Simulation summary

| compound | symmetry | case | functional | remark | result | lab value |
|---|---|---|---|---|---|---|
| In2Te5 | Cmc21 | two-dimensional structure, 2 layers | HSE06@PBE | - | ionization potential (IP) 5.28 eV | - |
| KNi2Se2 | I4/mmm | nickel-site magnesium, 1 in 10 | r2SCAN | - | electronic density of states near the Fermi level (within about 0.4 eV) 0.923 states/eV per atom | - |
| Ag3AsO4 | P-43n | - | TPSS | doubtful: it includes the strain energy of another functional's geometry | formation energy per atom -0.56 eV/atom | formation enthalpy -634 kJ/mol (at 298 K) |
| CsCl-type CoAl | - | - | LDA | - | electronic density of states near the Fermi level (within about 0.4 eV) 0.482 states/eV per atom | - |